compound, symmetry, system, functional, remark, result, experimental value
CoNiSi4, R-3m, "(10-10)-plane biaxial strain: +1%, cell clamped out of plane", GGA-PBEsol, -, electronic DOS in a window of about ±0.2 eV centered on the Fermi energy 0.185 states/eV per atom; strain-induced change in total energy 3.265 meV/atom; half-trace of the in-plane stress tensor (compression negative) 4.051 GPa, -
bismuth (Bi), Pmma, initially P2/m, r²SCAN+D3(BJ), doubtful, electronic DOS in a window of about ±0.2 eV centered on the Fermi energy 0.503 states/eV per atom, -
CrMn3Ge4, R3, uniaxially strained by -3.6% along [0001], GGA-PBE, -, electronic DOS in a window of about ±0.2 eV centered on the Fermi energy 0.667 states/eV per atom; spin polarisation in the vicinity of the Fermi level 12.58 %; largest atomic spin magnetic moment 1.997 μB; strain-induced change in total energy 7.222 meV/atom; applied uniaxial stress (σ > 0 for tension) -5.026 GPa, -
CuAl3, C2/m, "+2.4% uniaxial strain along [100], other dimensions held", GGA-PBEsol, -, electronic DOS in a window of about ±0.2 eV centered on the Fermi energy 0.358 states/eV per atom; strain-induced change in total energy 3.389 meV/atom; applied uniaxial stress (σ > 0 for tension) 2.833 GPa, -
AuGa3, Pm-3n, at 10 GPa, GGA-PBE, doubtful, electronic DOS in a window of about ±0.2 eV centered on the Fermi energy 0.383 states/eV per atom, -
NiAs-type chromium(II) selenide, -, sheared by +5.4% between the [1-100] and [0001] axes, GGA-PBEsol, not the ground state, electronic DOS in a window of about ±0.2 eV centered on the Fermi energy 0.599 states/eV per atom; spin polarisation in the vicinity of the Fermi level 39.61 %; largest atomic spin magnetic moment 3.409 μB, "unstrained CrSe (P63/mmc): ordered moment = 2.9 μB (powder, for Cr, in the basal plane, neutron diffraction)"
AgGaTe2, R-3m, -, revPBE+D3, -, electronic DOS in a window of about ±0.2 eV centered on the Fermi energy 0.509 states/eV per atom; mean magnitude of the group velocity on the Fermi surface 7.112 10⁵ m/s, -
ordered Hf0.25Ti0.75N, C2/m, -, rev-vdW-DF2, -, electronic DOS in a window of about ±0.2 eV centered on the Fermi energy 0.420 states/eV per atom, -
AuLaH4, Cmmm, at 4.5 GPa, DFT-LDA, -, electronic DOS in a window of about ±0.2 eV centered on the Fermi energy 0.105 states/eV per atom, -
In4GaPAs4, I4mm, -, BLYP, -, electronic DOS in a window of about ±0.2 eV centered on the Fermi energy 0.576 states/eV per atom, -
Ta2V3Mo3, Pmm2, -, GGA-PBE, -, electronic DOS in a window of about ±0.2 eV centered on the Fermi energy 1.050 states/eV per atom, -
Au2AgSn, Amm2, +1.5% uniaxial strain along [001], GGA-PBEsol, -, electronic DOS in a window of about ±0.2 eV centered on the Fermi energy 0.290 states/eV per atom; strain-induced change in total energy 0.179 meV/atom; applied uniaxial stress (σ > 0 for tension) 0.331 GPa, -
B2 NiGa, -, -, PW91, -, electronic DOS in a window of about ±0.2 eV centered on the Fermi energy 0.451 states/eV per atom; mean magnitude of the group velocity on the Fermi surface 6.773 10⁵ m/s, -
PtPb4, P4/nbm, at 6 GPa, SCAN, "doubtful: the k-mesh, or the interpolation on it, may be too coarse", electronic DOS in a window of about ±0.2 eV centered on the Fermi energy 0.419 states/eV per atom, -
La2MnSnO6, Fm-3m, at 10 GPa, PBEsol+U, -, electronic DOS in a window of about ±0.2 eV centered on the Fermi energy 0.165 states/eV per atom; spin polarisation in the vicinity of the Fermi level 44.32 %; largest atomic spin magnetic moment 3.863 μB, -
Li3Ga, Fm-3m, at the lattice parameters of Li3Ag, PBE+D3, -, electronic DOS in a window of about ±0.2 eV centered on the Fermi energy 0.381 states/eV per atom; mean magnitude of the group velocity on the Fermi surface 8.377 10⁵ m/s, -
V2Se5, P2/m, at 3 GPa, r²SCAN, -, electronic DOS in a window of about ±0.2 eV centered on the Fermi energy 0.312 states/eV per atom; spin polarisation in the vicinity of the Fermi level 61.94 %; largest atomic spin magnetic moment 1.461 μB, -
W4Ag, I4/mmm, -, GGA-PBEsol, -, electronic DOS in a window of about ±0.2 eV centered on the Fermi energy 0.892 states/eV per atom, -
BaIn4Sn3, P4/mmm, -, SCAN, -, electronic DOS in a window of about ±0.2 eV centered on the Fermi energy 0.540 states/eV per atom, -
PtNiGeSi, P2_1/m, (100) plane strained biaxially by -2.25%, PW91, -, electronic DOS in a window of about ±0.2 eV centered on the Fermi energy 0.320 states/eV per atom, -
MoReSe4, -, sheet, rSCAN, -, electronic DOS in a window of about ±0.2 eV centered on the Fermi energy 0.410 states/eV per atom, -
CoNiCu2, P3m1, -, r²SCAN, -, electronic DOS in a window of about ±0.2 eV centered on the Fermi energy 0.538 states/eV per atom; spin polarisation in the vicinity of the Fermi level -41.59 %; largest atomic spin magnetic moment 1.852 μB, -
C49 titanium disilicide, Cmcm, (010) plane strained biaxially by +1.5%, GGA-PBE, -, electronic DOS in a window of about ±0.2 eV centered on the Fermi energy 0.283 states/eV per atom; strain-induced change in total energy 6.428 meV/atom; half-trace of the in-plane stress tensor (compression negative) 4.808 GPa, -
Ga3N2As, P3m1, (0001) plane strained biaxially by -0.5%, r²SCAN, -, electronic DOS in a window of about ±0.2 eV centered on the Fermi energy 0.090 states/eV per atom; strain-induced change in total energy 0.649 meV/atom; half-trace of the in-plane stress tensor (compression negative) -1.327 GPa, -
PbGe5, P3m1, -, GGA-PBE, -, electronic DOS in a window of about ±0.2 eV centered on the Fermi energy 0.135 states/eV per atom, -
rock-salt HfN, Fm-3m, -, PBEsol+SOC, -, electronic DOS in a window of about ±0.2 eV centered on the Fermi energy 0.298 states/eV per atom; mean magnitude of the group velocity on the Fermi surface 10.89 10⁵ m/s, -
In3AlP3As, Amm2, at 1 GPa, GGA-PBE, -, electronic DOS in a window of about ±0.2 eV centered on the Fermi energy 0.506 states/eV per atom, -
Ti4CN3, Cmmm, uniaxially strained by +3.6% along [001], GGA-PBE, -, electronic DOS in a window of about ±0.2 eV centered on the Fermi energy 0.395 states/eV per atom; strain-induced change in total energy 16.83 meV/atom; applied uniaxial stress (σ > 0 for tension) 15.16 GPa, -
PtNiGe2, Pmc2_1, uniaxially strained by +1% along [001], GGA-PBEsol, -, electronic DOS in a window of about ±0.2 eV centered on the Fermi energy 0.305 states/eV per atom, -
platinum monogermanide (PtGe), F-43m, -, GGA-PBEsol, -, electronic DOS in a window of about ±0.2 eV centered on the Fermi energy 0.426 states/eV per atom; mean magnitude of the group velocity on the Fermi surface 9.435 10⁵ m/s; ΔE (vs. Pnma phase) 384.4 meV/atom, -
fluorite-type purple plague, -, at 1.5 GPa, DFT-LDA, -, electronic DOS in a window of about ±0.2 eV centered on the Fermi energy 0.301 states/eV per atom; mean magnitude of the group velocity on the Fermi surface 10.93 10⁵ m/s, -
Pt6TiSi2, P-6, (0001) plane strained biaxially by -1%, GGA-PBE, -, electronic DOS in a window of about ±0.2 eV centered on the Fermi energy 0.220 states/eV per atom; strain-induced change in total energy 1.439 meV/atom; half-trace of the in-plane stress tensor (compression negative) -1.683 GPa, -